First-principles data

rVV10 run on C10H10Fe (P2_1/c, monoclinic), at 2 GPa finished: average volume per atom = 8.0 Å³/atom
r²SCAN run on Cd3SeTe2 (C2/c, monoclinic) finished: mean bond length between the Cd site and its 6 nearest neighbours = 2.999 Å
TPSS run on BaPbHgO2Cl2 (Cm, monoclinic) finished: theoretical electronic band gap = 2.93 eV
PET-OMat-S (machine-learned potential) run on Sc3FeN (Pm-3m, cubic) finished: bulk modulus K = 94 GPa
r²SCAN run on InAl3NSb3 (R3m, rhombohedral) finished: density = 4.637 g/cm³, ⟨dNN⟩ = 2.409 Å, unit-cell edge length a = 4.183 Å, c-axis lattice parameter = 40.78 Å, mean bond length between the N site and its 4 nearest neighbours = 2.317 Å
HSE06 run on wolframite nickel tungsten oxide, at 6 GPa finished: largest atomic spin magnetic moment = 1.714 μ_B; vs experiment: NiWO4 (P2/c): ordered moment = 2.25 μB (for Ni, by neutron diffraction, on a single crystal)
HSE06 run on AgCd2AlSe4 (Fmm2, orthorhombic) finished: theoretical electronic band gap = 1.84 eV
HISS run on PdCo3SiGe3 (Cm), -1.6% biaxial strain in the (100) plane finished: theoretical electronic band gap = 0.00 eV
SevenNet-0 (machine-learned potential) run on Al4ZrGeO10 (Amm2, orthorhombic) finished: formation energy = -2.80 eV per atom
SevenNet-0 (machine-learned potential) run on Li3CoC4 (Immm, orthorhombic) finished: bulk modulus K = 60 GPa
PET-OMat-S (machine-learned potential) run on TiRh6Ga (P4/mmm, tetragonal) finished: average volume per atom = 14.2 Å³/atom
HSE06+D3 run on Sn2S3Se (C2/m, monoclinic) finished: total-energy difference E − E(ordered P-1) = -0.472 meV atom⁻¹
WC run on Ag2LiSbSe4 (I-42m, tetragonal) (remark: doubtful: it includes the strain energy of another functional's geometry) finished: formation energy = -0.27 eV per atom
vdW-DF3-opt1 run on AgLi2PSe4 (I-42m, tetragonal) finished: formation energy = -0.53 eV per atom
CHGNet 0.3.0 (machine-learned potential) run on FeCo4Mn8 (C2/m), at 8 GPa finished: average volume per atom = 10.3 Å³/atom
MS1 run on Al2Cu (P-3m1, trigonal) finished: density of electronic states g(E) within roughly 0.2 eV on either side of the Fermi level = 0.294 states/eV per atom
revPBE0 run on Cs2H2SSe (P-1, triclinic) finished: theoretical electronic band gap = 4.82 eV
LDA run on Sn2TiS6 (P-31m) finished: isotropic shear modulus μ (Hill approximation) = 23.42 GPa, Hill Young's modulus EH = 59.64 GPa, C11 = 123.0 GPa, C12 = 40.22 GPa, C13 = 24.54 GPa, C33 = 39.05 GPa
AM05 run on Co4Al3Ga (P4/mmm, tetragonal), at 10 GPa finished: theoretical electronic band gap = 0.00 eV
PBEsol run on Y6ScAlN8 (P2/m) (remark: doubtful: the gap is so narrow that the bands may be crossed or inverted) finished: theoretical electronic band gap = 0.09 eV
PBEsol run on HfMnAu6 (C2/m, monoclinic), uniaxial [010] strain of +2.4% finished: density of electronic states g(E) within roughly 0.2 eV on either side of the Fermi level = 0.417 states/eV per atom, spin polarization near EF = -12.31 %, largest atomic spin magnetic moment = 4.107 μ_B, E(ε) − E(0) = 2.237 meV atom⁻¹, tension-positive uniaxial stress = 1.763 GPa
r²SCAN+D3(BJ) run on C6H9N3S2 (P2_1, monoclinic), +1.2% equibiaxial strain in (001) finished: theoretical lowest direct bandgap = 2.217 eV
PBEsol run on MnSnGe (I4mm), spins up-down-up-down finished: ⟨dNN⟩ = 2.619 Å
r²SCAN+D3(BJ) run on TiPt2S5Se (P3m1, trigonal), -1% equibiaxial strain in (0001) finished: average volume per atom = 19.3 Å³/atom
MACE-MPA-0 (machine-learned potential) run on PbGeSi4N8 (I-4), +4.5% shear strain between [100] and [001] finished: E(ε) − E(0) = 8.053 meV atom⁻¹, shear stress = 5.071 GPa
MACE-MPA-0 (machine-learned potential) run on Hf2NbGe2 (P4/mbm, tetragonal) finished: formation energy = -0.69 eV per atom
AM05 run on CuNbO3 (C2/m), +1.5% uniaxial strain along [001] finished: theoretical lowest direct bandgap = 1.246 eV; vs experiment: unstrained CuNbO3 (C2/m): smallest direct gap = 2.09 eV (powder, diffuse reflectance)
r²SCAN0 run on Li3TaSSe3 (R3m) finished: average volume per atom = 30.0 Å³/atom
r²SCAN+rVV10 run on NiTa2Se6 (C2/m, monoclinic), at 0.5 GPa finished: unit-cell edge length a = 12.51 Å, unit-cell parameter b = 3.385 Å, c-axis lattice parameter = 10.34 Å, density = 7.664 g/cm³, ⟨dNN⟩ = 2.445 Å, d_min(Ni–first shell) = 2.309 Å
HISS run on NaNi2Ga (P6_3/mmc, hexagonal) finished: theoretical electronic band gap = 0.00 eV
WC run on Ta2NbW5 (Cmmm, orthorhombic) finished: density of electronic states g(E) within roughly 0.4 eV on either side of the Fermi level = 0.538 states/eV per atom
r²SCAN run on CdLa5S8 (I-4, tetragonal) finished: formation energy = -2.24 eV per atom